Computed values

When AlCr$_3$Na$_4$O$_8$ (space group R-3m) is calculated with r²SCAN+U, the volume is 10.0 Å³/atom. We ran r²SCAN+rVV10 on C21H12Cl2N2O3 (space group P-1) and found that its volume is 10.4 Å³/atom. We ran r2SCAN on Pd4PtIn5 (space group P4/mmm) and found that its volume is 17.5 Å³/atom. We ran r2SCAN on FeSnTi (space group Pnma) and found that its volume is 16.8 Å³/atom. In experiments on FeSnTi (F-43m), the volume is 21.14 Å³/atom (diffraction).